Simulation summary

Ti2VC2N (space group I4mm) | PW91 | calculated energy band gap: 0.00 eV
CaMg2As2 (space group P-3m1, trigonal) | PBEsol | calculated energy band gap: 1.14 eV
ScCu (space group Pm-3m, cubic), on the lattice of YCu | LDA | calculated energy band gap: 0.00 eV; vs lab value: unstrained ScCu (CsCl type, Pm-3m): band gap 0 eV (a metal, no gap)
zircon-type scandium orthophosphate | HSE06 | calculated energy band gap: 6.79 eV; vs lab value: band gap 7.2 eV
ZrPtGe (space group F-43m, cubic), at 12 GPa | HSE06@PBE | calculated energy band gap: 1.59 eV
InAl2As3 (space group P3m1, trigonal), on the lattice of GaAl2As3 | HSE06@PBE | calculated energy band gap: 1.60 eV
w-boron nitride (space group P63mc, hexagonal), at 3 GPa | WC | calculated energy band gap: 5.06 eV; vs lab value: BN (hexagonal, P63/mmc) at ambient pressure: band gap 5.8 eV (298 K)
rock salt calcium sulphide | GW (G0W0@LDA) | calculated energy band gap: 4.12 eV; vs lab value: band gap 4.43 eV
ordered Sc0.5In0.5N (space group P4/mmm, tetragonal), +5.4% shear strain between [001] and [110] | GW (G0W0@PBE) | calculated energy band gap: 0.87 eV
Ta2VN3 (space group P-6) | rVV10 | calculated energy band gap: 0.00 eV
AlB2-type YB2 (space group P6/mmm), -0.75% biaxial strain in the (10-10) plane | WC | calculated energy band gap: 0.00 eV; vs lab value: unstrained YB2 (P6/mmm): band gap 0 eV (metallic, no gap)
KAs4O6Cl (space group P6/mmm, hexagonal) | HSE06@PBE | calculated energy band gap: 4.67 eV
ullmannite (nickel antimony sulfide) | r2SCAN+SOC | calculated energy band gap: 0.00 eV; vs lab value: band gap 0 eV (metallic, no gap)
MgGeN2 (space group P3m1) | HSEsol | calculated energy band gap: 1.43 eV; vs lab value: MgGeN2 (Pna21): band gap 4.28 eV (film, optical transmittance)
K2NaScF6 (space group Fm-3m, cubic), on the lattice of K2NaAlF6 | r²SCAN | calculated energy band gap: 8.24 eV
cubic rubidium hexabromostannate | PBEsol | calculated energy band gap: 1.12 eV
wurtzite indium(III) nitride, -1.6% biaxial strain in the (0001) plane | PBE | calculated energy band gap: 0.00 eV; vs lab value: unstrained InN (wurtzite, P63mc): band gap 0.7 eV (298 K, approximate)
cubic indium(III) phosphide (space group F-43m, cubic), +2.4% uniaxial strain along [110], other dimensions held | HSE06@PBE | calculated energy band gap: 1.13 eV; vs lab value: unstrained InP (sphalerite, F-43m): band gap 1.35 eV (at Γ)
Janus SnSSe (space group P3m1), +2% biaxial strain in the (0001) plane | r2SCAN+D3(BJ) | calculated energy band gap: 1.12 eV; vs lab value: SnSSe (alloy, P-3m1): band gap 1.59 eV (nanostructure, diffuse reflectance)
ZnCdSeTe (space group Pmm2, orthorhombic) | HSE06@PBE | calculated energy band gap: 1.35 eV
MgCdSe2 (space group P3m1) | LDA+SOC | calculated energy band gap: 1.15 eV
lithia (space group Fm-3m, cubic), at 3 GPa | HSE06@PBE | calculated energy band gap: 6.74 eV; vs lab value: Li2O (Fm-3m) at ambient pressure: band gap 8.0 eV
InAl2As2Sb (space group I-4m2, tetragonal) | HSE06 | calculated energy band gap: 1.34 eV
Al2AsSb (space group P-4m2), +1.5% biaxial strain in the (001) plane, other dimensions held | r²SCAN | calculated energy band gap: 1.04 eV
ordered Hg0.5Zn0.5Se (space group P3m1, trigonal) | PBEsol | calculated energy band gap: 0.00 eV
Cu2O (space group Pn-3m), +1.5% biaxial strain in the (001) plane, other dimensions held | r²SCAN | calculated energy band gap: 0.73 eV; vs lab value: unstrained Cu2O (Pn-3m): band gap 2.16 eV
potassium iodide (space group Fm-3m, cubic) | PBE | calculated energy band gap: 3.88 eV; vs lab value: band gap 6.2 eV (B1 (NaCl-type))
cesium auride (space group Pm-3m, cubic) | LDA+SOC | calculated energy band gap: 0.59 eV; vs lab value: optical gap 2.6 eV (CsCl type, 298 K)
LuAuGe (space group P63mc, hexagonal), at 12 GPa | PBEsol | calculated energy band gap: 0.00 eV
Sc2GaN3 (space group Immm, orthorhombic) | PBE | calculated energy band gap: 0.86 eV
3C-silicon carbide (space group F-43m, cubic), -0.8% uniaxial strain along [110] | PBE0 | calculated energy band gap: 3.11 eV; vs lab value: unstrained SiC (β (cubic, diamond-type), F-43m): band gap 2.2 eV
rock-salt NaF (space group Fm-3m), at 3 GPa | GW (G0W0@PBEsol) | calculated energy band gap: 10.99 eV; vs lab value: NaF (Fm-3m) at ambient pressure: band gap 11.5 eV (approximate value)